DFT results

Calculations on Ta2AlGe (Immm) with PET-OMAD-S (machine-learned potential) yield a volume per atom of 16 Å^3/atom.
With GGA-PBE, we obtain for ScYGaN3 (P3m1) an effective mass of electrons of 0.37 m0.
Calculations on ordered Ga0.75Al0.25Sb (R3m) (ε = +2% along [0001], all other strain components zero) with GGA-PBE yield an average nearest-neighbor distance of 2.705 Å, a minimum first-shell distance around Al of 2.706 Å and a largest Al–ligand distance in the first coordination shell of 2.733 Å.
Calculations on TaTiCN (P3m1) (at the lattice parameters of TaMoCN) with GGA-PBE yield a N(EF) of 0.674 states/eV per atom.
With rev-vdW-DF2, we obtain for PbSnSSe (Amm2) (ε = +1.6% along [100], all other strain components zero) an average nearest-neighbor distance of 2.722 Å, a minimum first-shell distance around Se of 2.699 Å and a largest Se–ligand distance in the first coordination shell of 3.036 Å.
With GGA-PBEsol, we obtain for Ni3Zn3GaSb (Amm2) ((001) plane strained biaxially by +2.4%, remaining dimensions unchanged) a calculated energy band gap of 0.0 eV.
Calculations on ordered CuIn0.25Ga0.75O2 (P-3m1) ((10-10) biaxial strain, ε = -2%) with SevenNet-l3i5 (machine-learned potential) yield a strain energy Es of 10.05 meV/atom and a mean in-plane stress σ∥ (positive = tensile) of -6.825 GPa.
Calculations on B1 YAs (external pressure of 3 GPa) with GGA-PBE yield a volume per atom of 24 Å^3/atom. Measurements on YAs (Fm-3m) at ambient pressure find a volume of 24.21 Å³/atom (diffraction).
With GGA-PBEsol, we obtain for a sheet of Cu2MnBr6 a maximum site-projected spin moment of 3.334 μB.
With GGA-PBEsol, we obtain for HfSi3C2Ge2 (Pm) an E_form of 0.1 eV/atom.
With GGA-PBE, we obtain for Na2O (Pnma) (under uniaxial strain of +1% in the [100] direction) a volume per atom of 14 Å^3/atom. Measurements on unstrained Na2O (Fm-3m) find a volume of 14.25 Å³/atom (diffraction).
Calculations on galena (PbS) (Fm-3m) (+0.5% biaxial strain in the (001) plane) with GGA-PBE yield a volume per atom of 27 Å^3/atom. In the lab, unstrained PbS (Fm-3m) shows a volume of 25.98 Å³/atom (200 K, diffraction).